HgMn3STe3 (C2) by PBEsol+U → electron band mass 0.16 m_0
Ba2In2O5 (Ima2), under biaxial strain of +1% in the (001) plane by hybrid DFT (HSE06) → computed min. direct gap 2.134 eV; vs measured: Ba2In2O5 (Ima2): optical gap = 2.94 eV (at an unstated temperature, by diffuse reflectance spectroscopy, on a polycrystal)
TeO3 (R-3c) by M06-SX → computed VBM–CBM gap 3.40 eV; vs measured: band gap = 3.25 eV (VF3-type rhombohedral (phase I, beta-TeO3), powder)
Cd2Sn2As2BiSb (C2) by r²SCAN+SOC → ΔE_f -0.08 eV per atom
Na2CdCl4 (Cmmm) by DFT (r2SCAN) → frequency of the lowest Γ-point optical mode (negative values denote imaginary frequencies) 65.23 1/cm, one-third of the trace of the high-frequency dielectric tensor 2.617, long-wavelength index of refraction (isotropic average) 1.618
BaSrAlGa3O8 (P3) by r²SCAN+D4 (remark: doubtful) → harmonic mean of the directional hole effective masses 2.164 m_0
In2AlP2As (P3m1), under biaxial strain of +0.5% in the (0001) plane by N12 → total energy per atom referenced to zero strain 0.548 meV per atom, average of the two in-plane principal stresses (tension taken as positive) 0.765 GPa
CaGe4O9 (C2), under biaxial strain of +1% in the (010) plane by DFT-LDA → cell volume per atom 11.8 Å³/atom